Simulation summary

Task: estimate the r²SCAN result for In₈Cu₂AuNi in I4/mmm, No. 139.
Answer: E_form -0.16 eV/atom

Task: estimate the PET-OMat-S (machine-learned potential) result for TaPd2Au in I4/mmm (on the lattice of TaPd2Cu).
Answer: G_Hill 95.20 GPa, isotropic Young's modulus in the Voigt–Reuss–Hill (VRH) scheme 257.5 GPa, c11 362.9 GPa, c12 266.1 GPa, c13 239.1 GPa and c33 401.0 GPa

Task: estimate the r²SCAN+D3(BJ) result for C4H9N5 in C2/c (-1% biaxial strain in the (001) plane).
Answer: atomic volume 8.4 A^3/atom
As measured, unstrained C4H9N5 (C2/c) has a volume of 8.69 Å³/atom (150 K, diffraction).

Q: What does SevenNet-0 (machine-learned potential) give for Ir₆VHf in Fm3̄m, No. 225?
A: The polycrystalline longitudinal elastic wave velocity vl is 4.514 km s⁻¹, the transverse elastic wave velocity in the polycrystal is 1.962 km s⁻¹ and the θD from elastic constants is 267.9 K.

Task: estimate the HSE06+BSE result for Pb₂HfSrO₆ in F4̄3m, No. 216 (at the lattice parameters of CaHfPb₂O₆).
Answer: reflectance R at λ = 589 nm 16.71 % and refractive index at 589 nm 2.383

Task: estimate the r²SCAN result for AuW₃ in Pm3̄n, No. 223.
Answer: electronic DOS in a window of about ±0.2 eV centered on the Fermi energy 0.657 states/eV per atom

Task: estimate the SevenNet-0 (machine-learned potential) result for Al₆RuCo in R3m, No. 160.
Answer: E_form -0.10 eV/atom

Q: What does r²SCAN give for Mo₂Re₂TaTi in Imm2, No. 44 (at 5 gigapascals)?
A: The a-axis lattice constant is 5.127 Å, the b lattice parameter is 5.212 Å, the cell length c is 7.294 Å, the mass density is 13.51 g/cc, the average nearest-neighbor distance ⟨dNN⟩ is 2.717 Å and the shortest Mo–neighbor distance in the first coordination shell is 2.564 Å.

Task: estimate the PBEsol+U result for LuSnO in P4/nmm.
Answer: electronic DOS in a window of about ±0.2 eV centered on the Fermi energy 0.198 states/eV per atom

Task: estimate the MACE-MPA-0 (machine-learned potential) result for PtNiCo₂Hf₄ in Pm, No. 6 (at 20 gigapascals).
Answer: atomic volume 15.1 A^3/atom

Q: What does GGA-PBEsol give for Mn₃CoFe₂ in P2/m, No. 10 (at 12 gigapascals)?
A: The longest Mn–neighbour distance in the first coordination sphere is 2.414 Å and the ΔV/V0 is -3.868 %.

Q: What does rev-vdW-DF2 give for LuI₃ (lutetium iodide) in P6₃/m, No. 176 (shear strain of +5.4% between the [0001] and [112̄0] directions)?
A: The reciprocal of the direction-averaged inverse hole effective mass is 0.462 m_e, the E_strain is 3.663 meV per atom and the tangential stress is 0.519 GPa.

Q: What does PET-OMat-S (machine-learned potential) give for SnPt₄Sc₅ in P4/mmm, No. 123 (remark: without LO-TO splitting)?
A: The highest phonon wavenumber at q = 0 (without LO–TO splitting) is 267 1/cm.

Task: estimate the HSE result for V10Ru in C2/m (+2% biaxial strain in the (001) plane).
Answer: calculated band gap 0.00 eV

Q: What does LAK give for ZrS (zirconium monosulfide) in P4/nmm, No. 129 (-1.5% (110) biaxial strain)?
A: The atomic volume is 18.4 A^3/atom.
Experiment gives unstrained ZrS (P4/nmm) a volume of 19.88 Å³/atom (diffraction).

Q: What does RPA@r²SCAN give for SnInHf₄ in Cmmm, No. 65?
A: The E_form is -0.24 eV/atom.